Calculated properties

Within HSE06, the (10-10) surface of Ge3Te2Se in P3m1 (ending in half a plane of GeTe over GeSe, from the bulk band edges) is found to have an E_vac − E_CBM of 4.0 eV.

an Al4Gd4O11(100) slab in Pm (2 O termination above O, Gd2Al2, O, 2 O, 2 O and O, from the bulk band edges) was studied in r2SCAN, where its ionization potential equals 3.5 eV.

Within r²SCAN+rVV10 with HSE06 band edges, the Si_{Al} defect in ordered CuAlTe1.5Se0.5 in C2 (at the chemical potential limit most favorable to the defect) is found to have a formation energy E_f of the defect with charge +1 for a Fermi level at the top of the valence band of 0.11 eV, a formation energy E_f of the defect with charge 0 for a Fermi level at the top of the valence band of 1.43 eV, a formation energy E_f of the defect with charge -1 for a Fermi level at the top of the valence band of 2.75 eV, a formation energy E_f of the defect with charge -2 for a Fermi level at the top of the valence band of 5.18 eV and a formation energy E_f of the defect with charge -3 for a Fermi level at the top of the valence band of 7.28 eV.

Within r²SCAN+U, a V2TiO4(100) slab in Fd-3m (half a layer of V2O4 termination above Ti) is found to have an unoccupied surface-state position below the conduction band edge of 0.20 eV and a mean of the two principal surface stresses (tension positive) of -0.8 N/m.

The F_{S} defect in tetragonal indium sulfide (Wyckoff site 16h, x = 0, y = 0.01, z = 0.08, growth conditions giving the lowest defect formation energy) was studied in r²SCAN with HSE06 band edges (remark: further charges may be stable), where its formation energy E_f of the defect with charge +1 for a Fermi level at the top of the valence band equals -1.44 eV and its formation energy E_f of the defect with charge 0 for a Fermi level at the top of the valence band equals 0.41 eV.

The Li_{i} defect in w-boron nitride (at the chemical potential limit most favorable to the defect) was studied in r²SCAN with HSE06 band edges, where its formation energy E_f of the defect with charge +1 for a Fermi level at the top of the valence band equals 1.54 eV and its formation energy E_f of the defect with charge 0 for a Fermi level at the top of the valence band equals 7.95 eV.

The Cd_{Te} defect in ordered Mg0.75Cd0.25Te in P-4m2 (2g site at (0, 0.5, 0.63)) was studied in r²SCAN+rVV10 with HSE06 band edges, where its ZPL of the conduction-band-to-defect transition (initial charge state +1) equals 1.39 eV, its lattice relaxation energy for electron capture by the +1 charge state equals 0.76 eV, its emission peak energy for radiative electron capture in charge state +1 equals 0.63 eV and its emission bandwidth at 300 K for electron capture by a center of charge +1 equals 0.47 eV.

The H_{i} defect in spinel zinc indate in Fd-3m was studied in DD-RSH-CAM, where its (+/0) level relative to the valence band maximum equals 4.15 eV and its (+/0) level's depth below the conduction band minimum equals 0.03 eV.

Within HSE06, a random alloy of Lu0.125Sc0.875VO4 in I41/amd is found to have a calculated band gap in the presence of spin-orbit coupling of 4.19 eV and a calculated bowing constant of the band gap of 0.09 eV.

a Ta3LaO9(001) slab in C2/m (La2O3 termination above 6 O and, on the other side, 6 O termination above 3 Ta) was studied in r2SCAN, where its surface energy averaged over both terminations equals 1.26 J/m², its height of occupied surface states above the valence-band maximum (VBM) equals 1.68 eV, its unoccupied surface-state position below the conduction band edge equals 0.28 eV and its directionally averaged mean tensile surface stress f equals 3.3 N/m.

Within HSE06, Cd on Ag's site in Rb2Ag4S3 in C2/m (site 4i at 0.49 0 0.63) is found to have a (+/0) level relative to the valence band maximum of 0.92 eV and a (+/0) level's depth below the conduction band minimum of 0.02 eV.

Within r²SCAN+U+rVV10, ferrous chloride in C2/m is found to have a net spin moment of 0.0 μB per atom. Experimentally, FeCl2 (R-3m) has a saturation moment per atom of 1.467 μB (single crystal, in a saturating field, 4.2 K, saturation magnetisation above the metamagnetic transition).